At the r2SCAN+D4 level, B2 MgAg shows a single-crystal elastic constant C33 of 93.0 GPa, a single-crystal elastic constant C44 of 56.7 GPa and a single-crystal elastic constant C66 of 56.7 GPa. In experiments on it, the C44 is 47.55 GPa (single crystal, 300 K, ultrasonic pulse-echo).
According to r2SCANh, C15 LuRh2 in Fd-3m, no. 227 has a net magnetization of 0.00 μB/atom.
According to HSE06+D3, cubic GdRh2 in Fd-3m, no. 227 has an a of 7.388 angstrom. Measurements on GdRh2 (Fd-3m) find a = 7.514 Å (C15 Cu2Mg type).
At the QSGW level, rutile MgF2 in P42/mnm (on the r2SCAN structure) shows a theoretical electronic band gap of 14.87 eV. When MgF2 (P42/mnm) is measured, the band gap is 12.4 eV (reflectance).
According to optB86b-vdW, orthorhombic Bi2ZnB2O7 in Pba2, no. 32 has an isotropic modulus of rigidity of 46.0 GPa, an isotropic Young's modulus of 120 GPa, an aggregate Poisson's ratio of 0.305, a single-crystal elastic constant C11 of 170 GPa, a single-crystal elastic constant C12 of 69.4 GPa and a single-crystal elastic constant C13 of 70.1 GPa.
According to r2SCAN+D4, monoclinic NaCeP2Se6 in P21/c, no. 14 has a theoretical electronic band gap of 0.98 eV.
At the HSE06+D3 level, yuanjiangite (AuSn) shows an a of 4.284 angstrom and a lattice constant c of 5.520 angstrom. When it is measured, a = 4.322, c = 5.523 Å (NiAs type, 298 K).
At the LAK level, C15 NbCr2 in Fd-3m shows an E_f of 0.23 eV/atom. Measurements on NbCr2 (Fd-3m) find a formation enthalpy of -5 kcal/mol (298 K).
At the revPBE level, tetragonal CeCu2Si2 in I4/mmm, no. 139 shows an a of 4.105 angstrom and a lattice constant c of 9.914 angstrom. Experimentally, it has a = 4.1, c = 9.94 Å (ThCr2Si2 type).
At the r2SCAN+rVV10 level, Ti2AlC MAX phase in P63/mmc, no. 194 shows an a of 3.050 angstrom and a lattice constant c of 13.691 angstrom. Experiment gives it a = 3.06, c = 13.62 Å (H phase, Cr2AlC type).
At the PBE0 level, orthorhombic Sr(N3)2 in Fddd, no. 70 shows a high-frequency dielectric constant of 2.74.
At the vdW-DF3-opt2 level, marcasite FeTe2 shows an a of 5.233 angstrom, a unit cell dimension b of 6.225 angstrom and a lattice constant c of 3.864 angstrom. In the lab, it shows a = 5.26 Å (ε, oP6, on the paper's own axes).